Computed values

1. AgPdNiGa (Pmmm): r2SCAN volume per atom 14.1 Å^3/atom
2. A15 V3Au (Pm-3n): OFR2 volume per atom 14.0 Å^3/atom [measured: V3Au (Pm-3m): volume = 15.57 Å³/atom (diffraction)]